Computed values

At the HSEsol level, the (100) surface of Rb2AgPS4 in P-1 (11.5 Å film) (remark: doubtful: it includes the strain energy of another functional's geometry) shows a specific surface energy of 0.23 J/m^2. At the HSE06 hybrid DFT level, the BiO12Sc6 (10-11) surface in R-3 (11.9 Å thin film) shows a mean density of states in a window of roughly ±0.2 eV centred on EF of 0.247 states/eV per atom. At the EAM (force field) level, the Co3NiPt3 (11-20) surface in R3m (5.3 Å thin film) shows a specific surface energy of 2.43 J/m^2. At the r2SCAN meta-GGA level, Ir3MgNb2 in P4/mmm shows a ΔEf of -0.55 eV/atom. According to GGA-PBEsol, the In5NP4 (11-20) surface in R3m (8.1 Å thin film) has a VBM depth below vacuum of 5.31 eV. At the r2SCAN meta-GGA level, the dicalcium plumbide (100) surface in Pnma (18.4 Å thin film) (remark: doubtful: it includes the strain energy of another functional's geometry) shows a specific surface energy of 0.62 J/m^2. According to HSE06 hybrid DFT, the CoIr (10-11) surface in R-3m (9.1 Å thin film) (remark: doubtful: it includes the strain energy of another functional's geometry) has a specific surface energy of 2.33 J/m^2. According to r2SCAN+D3(BJ), the α-quartz germanium dioxide (10-11) surface (6.9 Å thin film) has an EA of 5.70 eV. At the GGA-PBEsol level, the CdHg2Se3 (010) surface in Cc (19.5 Å thin film) shows a calculated electronic band gap of 0.20 eV. According to r2SCAN meta-GGA, Sn3Si3Ge8 in Cm has a ΔH_mix relative to Sn3Ge4 (C2/m) and Si3Ge4 (C2/m) of 30.16 meV/atom. At the r2SCAN meta-GGA level, a Fe(Ni) center (next to 4 Co, 4 Ir and 4 Ni) in Co3IrMoNi3 in P-4m2 (1 in every 12 substituted) shows a mean density of states in a window of roughly ±0.4 eV centred on EF of 0.958 states/eV per atom, a spin polarization P close to the Fermi level of -9.18 %, a net spin magnetic moment per cell of 25.56 μB and a highest spin moment of any atom of 2.871 μB. According to HISS, AgCuNi6Pb11Sn in Pm has an average volume per atom of 21.5 A^3/atom. At the r2SCAN+D3(BJ)+SOC level, the (100) surface of BaRhPdSb2 in P4/nmm (7.0 Å film) (remark: doubtful: it includes the strain energy of another functional's geometry) shows a specific surface energy of 1.00 J/m^2. At the r2SCAN+D3(BJ) level, a neutral Ga vacancy in LaRu2Ga2B in P4/mmm (24-atom cell) shows a mean density of states in a window of roughly ±0.4 eV centred on EF of 0.424 states/eV per atom. At the r2SCAN meta-GGA level, a neutral Al(Ga) center (6-fold site) in ordered In0.2Ga0.4Al0.4N in I4mm (cell size N_atoms = 50) shows a mean outward relaxation of the nearest neighbours around the defect of -0.042 Å and a maximum host-atom displacement of 0.146 Å. At the GGA-PBEsol level, Au substituting for Pt (site 4 of 4) in VPt9Pd2 in P4/mmm (1 in 36) shows a mean density of states in a window of roughly ±0.4 eV centred on EF of 1.278 states/eV per atom, a spin polarization P close to the Fermi level of 5.53 % and a highest spin moment of any atom of 0.458 μB. According to r2SCAN meta-GGA, Ag2Al2Mg6PdPtY6 in P-6 has a mean density of states in a window of roughly ±0.4 eV centred on EF of 0.665 states/eV per atom and a ΔH_mix relative to Mg3Y3PtAgAl (P-6) and Mg3Y3PdAgAl (P-6) of -0.471 meV/atom. According to GGA-PBEsol, the (11-20) surface of Mo3Co2NiSi3 in P3m1 (3.8 Å film) has a mean density of states in a window of roughly ±0.2 eV centred on EF of 0.855 states/eV per atom, a spin polarization P close to the Fermi level of -3.65 % and a highest spin moment of any atom of 0.921 μB. At the HSE12s level, the (110) surface of Mg4MnPd5 in P4/mmm (8.5 Å film) (remark: not the ground state; doubtful) shows a mean density of states in a window of roughly ±0.2 eV centred on EF of 0.294 states/eV per atom. At the GGA-PBEsol level, a Ta(Nb) center in Co4NbRu in F-43m (1 in every 4 substituted) shows a lattice constant a of 6.589 Å, an average nearest-neighbor distance at the 16-coordinate dopant site of 2.761 Å and an atomic volume change ΔΩ/Ω0 of -0.116 %. At the EAM (force field) level, TaW2Mo in F-43m shows a softest optical mode frequency at q = 0 (negative if unstable) of 164.2 1/cm. At the revTPSS level, Rb3AsS4 in I-43m shows a hole effective mass mh* harmonically averaged over directions of 1.966 m₀. At the r2SCAN+rVV10 level, the (001) surface of LiO in Pnma (9.2 Å film) shows a specific surface energy of 1.18 J/m^2. Measurements on Cu3Pd (Pm-3m) find a volume of 12.56 Å³/atom (diffraction). At the r2SCAN meta-GGA level, L12 Cu3Pd in Pm-3m shows an average volume per atom of 12.4 A^3/atom.